DFT results

α-MoO3 (Pnma) by r²SCAN+rVV10 → mean atomic volume 12 A^3/atom; vs measured: volume 12.69 Å³/atom (diffraction)
Ag6Al5InO12 (P-31m) by PBEsol → mean atomic volume 12 A^3/atom